DFT results

Compound  Space group  Case  Theory  Remark  Result  measured
monoclinic Mg₄NiO₅  C2/m, #12  up-up-down spin configuration  DD-RSH-CAM  -  maximum local spin moment 1.818 Bohr magnetons  -
monoclinic Te₂SbAsCl₂  Cm, #8  cell parameters taken from Te₂BiAsCl₂  PET-MAD-S 1.6+D3(BJ) (machine-learned potential)  -  shear modulus (VRH average) 11.09 GPa; Young's modulus E in the Hill approximation 26.27 GPa; ν_VRH 0.184  -
trigonal Ge₂PbS₃  P3̄m1, #164  -  PET-OMAD-S (machine-learned potential)  -  elastic constant C44 57.93 GPa; ν_VRH 0.267; polycrystalline longitudinal elastic wave velocity vl 4.340 km s⁻¹; aggregate shear-wave velocity VS 2.446 km s⁻¹; Debye characteristic temperature from elastic data 293.4 K  -
Ir5Ni  Cmmm  -  SevenNet-l3i5 (machine-learned potential)  -  volume 14.0 Å³ per atom  -
hexagonal MgAuB₄  P6/mmm, #191  -  DFT (LDA)  -  E_f 0.27 eV per atom  -
trigonal HfTa₆Nb₂  P3̄m1, #164  -  PET-OMat-S (machine-learned potential)  -  shear modulus (VRH average) 31.33 GPa; Young's modulus E in the Hill approximation 88.35 GPa; elastic constant C11 204.0 GPa; elastic constant C12 147.7 GPa; elastic constant C13 142.2 GPa; elastic constant C33 201.8 GPa  -
dimorphite (As₄S₃)  -  -  rev-vdW-DF2  -  volume 25.7 Å³ per atom  volume 26.08 Å³/atom (diffraction)
tetragonal Rh₂CuAl₃  P4/mmm, #123  -  SevenNet-l3i5 (machine-learned potential)  -  elastic constant C44 70.51 GPa; ν_VRH 0.427; polycrystalline longitudinal elastic wave velocity vl 5.339 km s⁻¹; aggregate shear-wave velocity VS 1.910 km s⁻¹; Debye characteristic temperature from elastic data 271.6 K  -
tetragonal CaZrN₂  I4̄2d, #122  -  DFT (PBEsol)  -  volume 16.1 Å³ per atom  -
trigonal SrTa₂O₆  P3̄1m, #162  biaxially strained by -1.2% in the (101̄0) plane  HSE06+BSE  -  lowest direct exciton binding energy 1.103 eV; energy of the lowest optically active exciton 4.964 eV; n_BSE(589 nm) 2.100  -
trigonal Ba₂PbS₃  P3̄m1, #164  -  r2SCAN+D3(BJ)  -  computed band-gap energy 2.36 eV  -
monoclinic C₅H₅BO₄  P2₁/c, #14  biaxially strained by +1.2% in the (001) plane  rVV10  -  computed band-gap energy 2.39 eV  -
monoclinic C₂₆H₁₀F₄S₄  P2₁/c, #14  under 1.5 GPa pressure  HSE06+D3(BJ)  -  me* 8.33 m_e  -
BiNbO4  P2/c  -  DFT (r2SCAN)  -  Debye characteristic temperature from elastic data 381.1 K  -
tetragonal TaMnPd₆  P4/mmm, #123  -  hybrid DFT (HSE06)  -  magnetic moment 0.59 μ_B/atom  -
CClN  Pmmn  at 1.5 GPa  HSE06+D3  doubtful  hole effective mass (harmonic mean over directions) 3.649 m_e  -
trigonal Pb₂CdZnO₂S₂  P3m1, #156  -  LDA+U  doubtful  hole effective mass (harmonic mean over directions) 1.070 m_e  -
orthorhombic Fe₂MnNi₅  Pmmm, #47  -  DFT (PBEsol)  -  magnetic moment 1.43 μ_B/atom  -
tetragonal Nb₂Si₃C₅  I4̄m2, #119  biaxially strained by -2.4% in the (001) plane  DFT (PBEsol)  -  volume 11.4 Å³ per atom  -
UPd2Si2  I4/mmm  +1.2% biaxial strain in the (001) plane  LDA (VWN)  -  magnetic moment 0.00 μ_B/atom  -
rhombohedral CoRhBr₆  R3̄, #148  -  LDA+U  -  magnetic moment 0.39 μ_B/atom  -
hexagonal PdCu₅  P6̄2m, #189  -  BLYP  -  near-Fermi-level density of states (DOS, window half-width ≈ 0.2 eV) 0.337 states/eV per atom  -
orthorhombic TiVCu  Cmmm, #65  -  PET-OMat-S (machine-learned potential)  -  volume 14.0 Å³ per atom  -
rhombohedral Sn₃Si₂  R3̄m, #166  under 1.5 GPa pressure  optPBE-vdW  -  computed band-gap energy 0.00 eV  -
orthorhombic Zn₃HgS₃Se  Amm2, #38  -  PET-OMat-S (machine-learned potential)  -  compression modulus 60 GPa  -
hexagonal NaLuTe₂  P6₃/mmc, #194  -  CAM-B3LYP+SOC  -  elastic constant C33 59.31 GPa; elastic constant C44 2.47 GPa; ν_VRH 0.348; polycrystalline longitudinal elastic wave velocity vl 2.817 km s⁻¹; aggregate shear-wave velocity VS 1.361 km s⁻¹; Debye characteristic temperature from elastic data 143.7 K  -
orthorhombic HfTiV₂N₄  Pmm2, #25  uniaxial strain ε = -1.6% along [001]  PET-OMat-S (machine-learned potential)  -  E_strained − E_unstrained 2.819 meV/atom; σ (uniaxial, tension positive) -5.613 GPa  -
triclinic C₁₀H₁₄O₄Pt  P1̄, #2  under 4 GPa pressure  HLE17  -  computed band-gap energy 2.55 eV  -
Mg2GdNi9  R-3m  -  DFT (PBEsol)  -  volume 12.9 Å³ per atom  -
Cd4Hg3Se3Te4  R3m  -  DFT (r2SCAN)  -  E_f -0.45 eV per atom  -
TiV2NiSi2  R-3m  -  DFT (r2SCAN)  -  a-axis lattice constant 3.725 Å; length of lattice vector c 23.25 Å; volumetric mass density 4.718 g/cm3; average distance from each atom to its closest neighbor 2.411 Å  -
Mg2FeIr4Ge3  P-4m2  -  PBEsol+SOC  -  magnetic moment 0.30 μ_B/atom  -